crystal & theory & bulk modulus K [GPa] & measured \\
\hline
diamond cubic Si & DFT (PBEsol) & 94 & bulk modulus 97.6 GPa (diamond cubic, single crystal, 300 K, picosecond acoustics phonon imaging in DAC) \\